Computed values

Compound	Symmetry	Case	Method	Remark	Result	measured
ZrIr₄Sn₆	-	film, in (001) orientation,, with a thickness of about 10 Å, orientation given in the ordered crystal's own axes	OFR2	-	density of states within about 0.2 eV of the Fermi level 0.489 states/eV per atom	-
Y4SbAsSe2	P2/m	W substituting for Sb, 1 in 4	HSE12s	-	density of states within about 0.4 eV of the Fermi level 0.339 states/eV per atom	-
Ta₃WIr₄	Pmmm	Pd atom occupying an Ir lattice site (next to 4 Ir, 6 Ta and 2 W), substituted fraction x = 1/16	r2SCAN	-	density of states within about 0.4 eV of the Fermi level 0.588 states/eV per atom	-
HfNiGa	P-62m	(10-10) surface plane, thickness t = 5.9 Å	r2SCAN	-	work function 4.08 eV	-
Ba₂AuCu	R3m	(11-20) surface plane, thickness t = 11.4 Å	mBEEF	-	density of states within about 0.2 eV of the Fermi level 0.649 states/eV per atom	-
Zr4N5	C2/m	-	r2SCAN	-	lattice constant a 10.78 Å; lattice constant b 3.224 Å; lattice constant c 8.120 Å	-
Sr₂PAt	R-3m	-	r2SCAN	-	lattice constant a 4.560 Å; lattice constant c 24.05 Å; density 4.788 g/cm³; mean distance to the nearest neighbour 3.184 Å; mean distance from P to its 6 nearest neighbours 3.037 Å	-
Zr₄Co₇Ge₆	Im-3m	Ag atom occupying a Zr lattice site, substituted fraction x = 1/8	r2SCAN	-	lattice constant a 7.815 Å; mean distance from the doped site to its 12 nearest neighbours 2.774 Å; change in volume per atom -0.415 %	-
VCr	-	film, in (010) orientation,, around 10 Å thick, {110} surface in the parent cubic setting	PBEsol	-	density of states within about 0.2 eV of the Fermi level 0.980 states/eV per atom	-
NbO	Pm-3m	Mg atom occupying a Nb lattice site, substituted fraction x = 1/12	r2SCAN+rVV10	-	density of states within about 0.4 eV of the Fermi level 0.326 states/eV per atom	-
CoPdAs₆	C2/m	(110) surface plane, thickness t = 8.9 Å	PBEsol	-	work function 4.78 eV	-
Ti₆O	P-31c	C atom occupying an O lattice site, substituted fraction x = 1/6	r2SCAN	-	density of states within about 0.4 eV of the Fermi level 0.728 states/eV per atom	-
VZn2Ga	P4/mmm	-	r2SCAN	-	density of states within about 0.4 eV of the Fermi level 0.321 states/eV per atom; shear modulus (Hill average) 85.37 GPa; Young's modulus (Hill average) 211.5 GPa; elastic constant C11 238.7 GPa; elastic constant C12 89.56 GPa; elastic constant C13 80.60 GPa	-
ZrTiSn₂S₄Se₄	P-1	-	rev-vdW-DF2	doubtful: it relaxed to a cell whose proportions differ from the given one's by over 8%	formation energy -0.86 eV/atom	-
Nb₂RhS₆	-	two-dimensional (2D) nanosheet	rev-vdW-DF2	-	density of states within about 0.4 eV of the Fermi level 0.393 states/eV per atom	-
MgTa₂O₆	P4₂/mnm	Mo atom occupying a Mg lattice site, substituted fraction x = 1/4	HISS	-	calculated widest gap near the Fermi level 2.307 eV; calculated gap between filled and empty levels 1.090 eV; net spin moment of the cell 2 μB	undoped MgTa2O6 (P42/mnm): band gap = 4.28 eV (absorption edge in optical transmission)
CaSn2	-	(10-10) film, about 12 Å thick, with Ge for the outermost Sn	TASK	doubtful	work function 4.12 eV	-
ordered Hf₀.₇₅Ti₀.₂₅O₂	Pm	N atom occupying an O lattice site (site 4 of 8), substituted fraction x = 1/32	MACE-MPA-0 (machine-learned potential)	-	substitution energy 4.29 eV	-
SrPt2GaAl	I-4m2	(100) surface, 10.5 Å film	WC	doubtful: it includes the strain energy of another functional's geometry	surface energy 1.27 J/m2	-
CoGa₂Al₆	P-62m	(10-10) surface plane, thickness t = 11.8 Å	r2SCAN	-	density of states within about 0.2 eV of the Fermi level 0.381 states/eV per atom	-
CsKCdPbO₄	P2/m	-	mBEEF	-	volume 17.5 Å³/atom	-
TaNbCo₃Cu	R3m	W atom occupying a Ta lattice site, substituted fraction x = 1/4	revTPSS	doubtful: it includes the strain energy of another functional's geometry	substitution energy 0.80 eV	-
Mn3Co2	C2/m	(100) surface, 8.2 Å film	PBEsol	doubtful	work function 4.75 eV	-
wolframite-type InTaO₄	-	H atom occupying an O lattice site (next to 1 In and 2 Ta), 12.5% H-doped	HSE06	-	calculated widest gap near the Fermi level 4.227 eV; calculated gap between filled and empty levels 0.000 eV	-
Ru₃Rh₄Co₇	P3m1	-	MACE-MPA-0 (machine-learned potential)	-	elastic constant C44 96.56 GPa; Poisson's ratio (Hill average) 0.285	-
CsBC₂F₈	P2₁/m	(010) surface plane, thickness t = 7.5 Å	PBEsol	-	ionization potential 7.29 eV	-
Hf₂GaC	R-3m	-	vdW-DF2	doubtful: it includes the strain energy of another functional's geometry	formation energy -0.66 eV/atom	-
Bi₂SeSCl₂	Pmc2₁	-	vdW-DF-C09	doubtful: it relaxed to a cell whose proportions differ from the given one's by over 8%	hole mass (harmonic mean over directions) 0.734 m_e; energy of mixing from BiSCl and BiSeCl in the Pnma structure 8.581 meV/atom	-
Ca₂LaBiO₆	R-3	(11-20) surface plane, thickness t = 6.0 Å	HISS+SOC	doubtful: it includes the strain energy of another functional's geometry	surface energy 1.02 J/m2	-
BaMgBiH	P3m1	(11-20) surface, 7.2 Å film	r2SCAN	-	surface energy 0.61 J/m2	-
Nb₂Cu₃Al	P6₃/mmc	-	r2SCAN	-	volume 14.1 Å³/atom	-
Sr₂YSbO₆	R-3	(11-20) surface plane, thickness t = 11.7 Å	HLE16	-	ionization potential 6.85 eV	-